DFT results

Compound, Space group, System, Method, Remark, Result, measured
Be2 Cd3 Se5, No. 160, -, GGA-PBEsol, -, bulk modulus 57 GPa, -
Sc3AlN4, R-3m, -, HSE, -, theoretical E_gap 1.24 eV, -
Bi2 Cu2 Zr1, No. 164, -, LAK, -, formation energy -0.07 eV/atom, -
Au1 Ir1 Pt1 Ti1, No. 47, keeping the TiIrPtNi lattice, HSE, -, density of states within about 0.2 eV of the Fermi energy 0.158 states/eV per atom; Fermi-surface average of v_F 5.394 10⁵ m/s, -
BaSr, Pm-3m, -, MS-PBEl, -, theoretical E_gap 0.00 eV, -
RuS2, P42/mnm, -, HSE12s, without LO-TO splitting, highest-frequency Γ mode without LO–TO splitting 494 cm⁻¹, -
Ca2 Pb1 Te3, No. 164, -, GGA-PBEsol, -, elastic stiffness coefficient c13 31.61 GPa; elastic stiffness coefficient c33 64.94 GPa; elastic stiffness coefficient c44 35.67 GPa; VRH Poisson's ratio 0.256; aggregate compressional wave velocity V_P 3.584 km s⁻¹; polycrystalline transverse sound velocity 2.051 km s⁻¹, -
Ca1 Ge2 Si2, No. 194, -, PET-OMAD-S (machine-learned potential), -, elastic stiffness coefficient c44 49.54 GPa; VRH Poisson's ratio 0.284; aggregate compressional wave velocity V_P 5.087 km s⁻¹; polycrystalline transverse sound velocity 2.793 km s⁻¹; θ_D from elastic constants 341.3 K, -
Mn4CP, I422, -, MS-B86bl, -, volume 10.4 Å³/atom, -
Sr3Y2Ag2O5Se2, I4/mmm, -, r²SCAN, -, theoretical density 5.600 g cm⁻³; mean NN distance 2.466 Å; lattice parameter a 4.341 Å; lattice parameter c 28.14 Å; Y-site bond length averaged over the 5 nearest neighbours 2.179 Å, -
orthorhombic HgO, -, -2% isotropic strain within the (001) plane, HISS, -, theoretical E_gap 3.23 eV, unstrained HgO (Pnma): band gap 1.9 eV (powder)
ordered AlP0.4As0.2Sb0.4, No. 160, keeping the Ga5P2AsSb2 lattice, r²SCAN, -, lowest zone-center optical phonon frequency (negative if imaginary) 43.95 cm⁻¹, -
Al1 As1 B5 P5, No. 6, uniaxial strain ∥ [010]: -1%, HISS, -, energy relative to the unstrained structure 1.373 meV/atom; tension-positive uniaxial stress -3.383 GPa, -
O2 Pb1, No. 87, -, CHGNet 0.3.0 (machine-learned potential), -, lowest zone-center optical phonon frequency (negative if imaginary) 49.44 cm⁻¹, -
As2 C1 N1 V4, No. 164, -, GGA-PBEsol, -, volume 11.4 Å³/atom, -
Mo1 Ni1 P2, No. 194, -, HISS, -, theoretical E_gap 0.00 eV, -
Cd3 Se7 Zn4, No. 160, +1% isotropic strain within the (0001) plane, MACE-MPA-0+D3(BJ) (machine-learned potential), -, volume 25.6 Å³/atom, -
GaAl3N4, Cm, "-1.5% biaxial strain in the (001) plane, other dimensions held", r2SCAN+D3(BJ), -, theoretical lowest direct bandgap 4.356 eV, "Al0.75Ga0.25N (alloy, wurtzite, P63mc): band gap 5.25 eV (film, 300 K, deep-UV photoluminescence)"
Ta10ZrV, C2/m, -, PET-OMat-S (machine-learned potential), without LO-TO splitting, highest-frequency Γ mode without LO–TO splitting 183 cm⁻¹, -
Pd1 Si2 Ti2, No. 71, -, r²SCAN, -, density of states within about 0.2 eV of the Fermi energy 0.696 states/eV per atom, -
SrRuIrO6, P312, -, r²SCAN, doubtful, elastic stiffness coefficient c44 37.66 GPa; maximum local spin moment 1.436 μ_B; VRH Poisson's ratio 0.327; aggregate compressional wave velocity V_P 4.960 km s⁻¹; polycrystalline transverse sound velocity 2.513 km s⁻¹; θ_D from elastic constants 349.1 K, -
Cd1 Cl4 Na2, No. 65, -, r²SCAN, -, theoretical lowest direct bandgap 4.638 eV, -
ordered HfPtZn0.25Hg0.75, No. 2, -, r²SCAN, -, density of states within about 0.4 eV of the Fermi energy 0.364 states/eV per atom; Γ-point frequency of the computational cell's topmost phonon branch 196.8 cm⁻¹, -
B1 O4 Sb1, No. 216, -, GGA-PBEsol, doubtful: two programs disagree under PBEsol, volume 18.5 Å³/atom, -